Computed values

Task: estimate the DFT-r2SCAN result for TaAg₆Sb in P4/mmm.
Answer: frequency of the lowest Γ-point optical mode (negative values denote imaginary frequencies) 53.54 cm^-1

Task: estimate the DFT (LDA) result for L12 PdCu₃ in Pm-3m (+2% uniaxial strain along [001]).
Answer: electronic density of states near the Fermi level (within about 0.2 eV) 0.390 states/eV per atom and Fermi velocity averaged over the Fermi surface 6.769 10⁵ m/s

Task: estimate the rVV10 result for C₂₀H₂₈F₂O₄ in P2₁/c (remark: without LO-TO splitting).
Answer: highest-frequency Γ mode without LO–TO splitting 3127 cm^-1

Task: estimate the DFT-r2SCAN result for CaO (-1.2% uniaxial strain along [110]).
Answer: E_strain 1.245 meV per atom and stress along the uniaxial loading direction (positive for tension) -2.425 GPa

Q: What does DFT-r2SCAN give for Co2NiCuAl4 in Pmm2?
A: The Debye characteristic temperature from elastic data is 588.4 K.

Q: What does DFT-r2SCAN give for CaRhSe₃ in Cmcm (+2% biaxial strain in the (001) plane, other dimensions held)?
A: The electronic density of states near the Fermi level (within about 0.2 eV) is 0.581 states/eV per atom, the E_strain is 7.668 meV per atom and the ⟨σ_∥⟩ (tension positive) is 2.836 GPa.

Task: estimate the DFT-PBEsol result for Ta₃Nb₂C₅ in Immm.
Answer: heat of formation -0.7 eV/atom

Q: What does DFT-HSE06 give for Ni₃Pd in I4/mmm (spins ferromagnetic)?
A: The electronic density of states near the Fermi level (within about 0.4 eV) is 0.437 states/eV per atom, the spin polarization near the Fermi level is -51.99 % and the largest local spin magnetic moment μ_spin is 1.152 μB.

Q: What does DFT-HSE06 give for NaH6PO6 in P212121 (at 7.5 GPa)?
A: The calculated band gap is 8.0 eV.

Task: estimate the rev-vdW-DF2 result for FeWO4Cl in Pmmn (spins parallel).
Answer: magnetic moment per atom 0.7 μ_B/atom

Q: What does MEAM (force field) give for A15 Cr?
A: The atomic volume is 13 Å^3/atom.
Experiment gives Cr (Im-3m) a volume of 11.99 Å³/atom (diffraction).

Q: What does MS1 give for PdO₂F₂ in P-1?
A: The m_e* is 2.53 mₑ.

Task: estimate the DD-PBE0 result for Cs₃SO₄H in P-43m (-1% uniaxial strain along [111]).
Answer: calculated direct band gap 5.804 eV

Q: What does SCAN give for Ba₂GeO₄ in P2₁/c (remark: doubtful: it includes the strain energy of another functional's geometry)?
A: The heat of formation is -2.8 eV/atom.

Q: What does SCAN give for AlB2-type NbB₂?
A: The electronic density of states near the Fermi level (within about 0.2 eV) is 0.336 states/eV per atom and the Fermi velocity averaged over the Fermi surface is 8.416 10⁵ m/s.

Q: What does DFT-PBEsol give for PbBi₂ZrO₆ in R3?
A: The heat of formation is -1.9 eV/atom.